With DFT-LDA, we obtain for antifluorite Mg$_2$Pb (-0.75% (001) biaxial strain) (remark: doubtful: the k-mesh, or the interpolation on it, may be too coarse) a density of states within about 0.2 eV of the Fermi level of 0.111 states/eV per atom.
Calculations on SnGeO2 (space group P4/nmm) (+1.6% biaxial strain in the (001) plane) with rev-vdW-DF2 (remark: doubtful) yield a hole mass (harmonic mean over directions) of 0.949 m_e.
With DFT (PBEsol), we obtain for Mn$_3$Se$_2$ (space group P4mm, no. 99) ([100]–[001] shear strain: +6.75%) a net magnetic moment of 1.17 μB per atom.
With r2SCAN+rVV10, we obtain for In$_3$B$_3$N$_5$P (space group P3m1, no. 156) a calculated band gap of 0.00 eV.
With vdW-DF2, we obtain for Ge3Hf3N8 (space group R3) a mean electron effective mass of 0.32 electron masses.
With DFT (PBE), we obtain for RuRhCo2 (space group P3m1) a net magnetic moment of 0.79 μB per atom.
Calculations on Cs$_4$BiTaCl$_{12}$ (space group R-3m, no. 166) (+1% (0001) biaxial strain, out-of-plane dimension fixed) with DFT (PBE) (remark: doubtful: the result may have an error that comes from the set-up or the analysis) yield a mean electron effective mass of 5.25 electron masses.
With SevenNet-l3i5 (machine-learned potential), we obtain for Ca2TaSnO6 (space group P4/mmm) (at 2.5 GPa) a volume of 13.2 Å³ per atom.
With HSEsol, we obtain for TaNbSb$_2$O$_{10}$ (space group Pm, no. 6) a calculated band gap of 2.95 eV.
Calculations on Pb8Se7Te (space group C2/m) with r2SCAN meta-GGA yield a volume of 30.1 Å³ per atom.
With SevenNet-l3i5 (machine-learned potential), we obtain for PbCdF$_4$ (space group P4/mmm, no. 123) (-1.5% uniaxial strain parallel to [110]) an energy relative to the unstrained cell of 1.039 meV/atom and a uniaxial stress, positive in tension of -1.392 GPa.
Calculations on dolomite-type SrB$_2$SnO$_6$ with HSE06@PBE yield a calculated band gap of 5.36 eV.
With DFT-LDA, we obtain for InCrO3 (space group R3c) (-2% biaxial strain in the (11-20) plane) a net magnetic moment of 0.60 μB per atom.
With DFT-LDA, we obtain for In4Ga2P3As3 (space group Cm) a lattice constant a of 17.88 Å, a lattice constant b of 4.088 Å, a lattice constant c of 8.181 Å, a density of 5.227 g/cm³, a mean distance to the nearest neighbour of 2.466 Å and a β of the conventional cell of 103.2 °.
Calculations on Cd2SeTe (space group P-4m2) (-0.8% biaxial strain in the (001) plane) with PET-OMAD-S+D3(BJ) (machine-learned potential) yield an energy relative to the unstrained cell of 0.517 meV/atom and a mean in-plane stress, positive in tension of -0.345 GPa.
With DFT (PBEsol), we obtain for NaMoO$_3$ (space group R-3c, no. 167) (-0.5% (0001) biaxial strain) a calculated band gap of 0.00 eV.
With PET-OMat-S (machine-learned potential), we obtain for Rb2WCl6 (space group Fm-3m) a bulk modulus of 12 GPa.
Calculations on ordered InSe$_{0.5}$S$_{0.5}$ (space group R3m, no. 160) (+1.5% (0001) biaxial strain, out-of-plane dimension fixed) with PBE+D3(BJ) yield a lowest optical phonon at the zone centre (negative if imaginary) of 41.47 cm⁻¹.
Calculations on FeCo$_2$Ni (space group Pmm2, no. 25) (constrained to the FeCo$_2$Pd lattice) with DFT (PBEsol) yield a mean distance to the nearest neighbour of 2.528 Å and a mean distance from the Ni site to its 12 nearest neighbours of 2.556 Å.
With r2SCAN meta-GGA, we obtain for β-Ti a volume of 17.2 Å³ per atom. In experiments on it, the volume is 17.68 Å³/atom (298 K, diffraction).
Calculations on La$_2$TiGaO$_6$ (space group P4/mmm, no. 123) (under 5 GPa pressure) with HSE06 hybrid DFT yield a net magnetic moment of 0.09 μB per atom.
With r2SCAN meta-GGA, we obtain for rock salt YN a shear modulus (Hill average) of 128.7 GPa, a Young's modulus (Hill average) of 308.2 GPa, an elastic constant C11 of 335.7 GPa, an elastic constant C12 of 87.25 GPa and an elastic constant C44 of 131.7 GPa.
Calculations on ordered Al$_{0.5}$In$_{0.5}$N (space group P4/mmm, no. 123) with PET-OMAD-S (machine-learned potential) (remark: without LO-TO splitting) yield a highest zone-center phonon frequency of 655 cm⁻¹.
With DFT (PBEsol), we obtain for B2 IrAl (space group Pm-3m, no. 221) a mean Fermi velocity of 4.509 10⁵ m/s.